r2SCAN+rVV10 gives NO₃Y₄ (Pm3̄m) a cell volume per atom of 13.9 Å³/atom.
WC gives Al₂CoCuNi (P3m1) a DOS within ~0.2 eV of EF of 0.566 states/eV per atom.
HSE predicts that Ba₂CuS₆U (Fm3̄m) has a DOS within ~0.2 eV of EF of 0.749 states/eV per atom.
rev-vdW-DF2 predicts that rock-salt NiO has a density of 6.868 g/cm³, a mean NN distance of 2.082 Å, an a-axis lattice constant of 4.165 Å and a mean distance d_avg of the 3 nearest atoms from the Ni site of 2.082 Å. Measurements on it find a density of 6.809 g/cm³ (bunsenite, X-ray density) and a = 4.168 Å (NaCl type, defective or distorted structure).
GGA-PBEsol predicts that T′-type La₃Ni₂O₆ (-1.2% biaxial strain in the (001) plane) has a cell volume per atom of 13.2 Å³/atom. Experiment gives unstrained La3Ni2O6 (I4/mmm) a volume of 13.83 Å³/atom (298 K, diffraction).
TASK predicts that O₂Si (P6₃22) (-2.4% uniaxial strain along [0001]) has an effective mass of electrons of 0.60 m_e. As measured, O2Si (amorphous) has an electron mass of 0.5 m_e (film, tunnelling effective mass, thermally grown thin oxide, Fowler-Nordheim tunnelling).
DFT-LDA predicts that Ag2SnSe2Te (Cmc21) (remark: doubtful: it includes the strain energy of another functional's geometry) has a heat of formation of -0.08 eV/atom.
r2SCANh predicts that HgTe₃Zn₂ (P1) (-1.2% uniaxial strain along [001]) has a calculated direct gap Eg,dir of 1.089 eV.
r²SCAN predicts that AgAsCdS₄ (I4̄) has an effective mass of electrons of 0.33 m_e.
r²SCAN gives PbPdS (Pca2₁) a calculated E_gap of 0.00 eV.
MS-B86bl predicts that Co₅Ru₄ (I4/mmm) (on the lattice of Co5Pt4) has a calculated E_gap of 0.00 eV.
GGA-PBEsol predicts that Ag₂GeMnS₄ (I4̄) (spins parallel) has an a-axis lattice constant of 5.615 Å, a c of 10.72 Å, a density of 4.632 g/cm³ and a mean NN distance of 2.321 Å.
GGA-PBEsol predicts that a sheet of Pb2SSe (+0.8% biaxial strain in its plane) has a calculated direct gap Eg,dir of 1.284 eV.
vdW-DF-C09 gives CaGeLi₂ (Fm3̄m) a heat of formation of -0.50 eV/atom.
r²SCAN gives CaCuO₂ (P2₁/m) a DOS within ~0.2 eV of EF of 0.231 states/eV per atom.
DFT-LDA predicts that AgAl₂CuS₄ (I4̄2m) (at 5 GPa) has a calculated E_gap of 1.72 eV.
r²SCAN gives N₃OSTi₄ (Cm) (-0.8% biaxial strain in the (001) plane) a cell volume per atom of 11.7 Å³/atom.
GGA-PBEsol predicts that 36H-CSi (+2.25% shear strain between [0001] and [11-20]) has a calculated direct gap Eg,dir of 2.770 eV. Experiment gives unstrained CSi (3C, F-43m) a smallest direct gap of 5.8 eV (X5v-X1c critical point transition, assigned with band calculation, reflectivity).
GGA-PBEsol predicts that In₃LiRh₂Y₃ (P6̄2m) has a heat of formation of -0.66 eV/atom.
evGW0@PBEsol gives Al3B3N3SbP2 (P31m) (-0.75% biaxial strain in the (0001) plane) a calculated E_gap of 1.43 eV.
rVV10 predicts that C₁₆H₄Cl₄N₄ (P1̄) (remark: doubtful) has a hole effective mass (harmonic mean over directions) of 1.194 m_e.
r²SCAN predicts that AlTa (P4/mmm) has a cell volume per atom of 16.6 Å³/atom.
r²SCAN predicts that Co₂Sc₂Zr₃ (C2/m) has a cell volume per atom of 19.6 Å³/atom.
GGA-PBEsol predicts that CuRuScSn (F4̄3m) has an incompressibility of 148 GPa.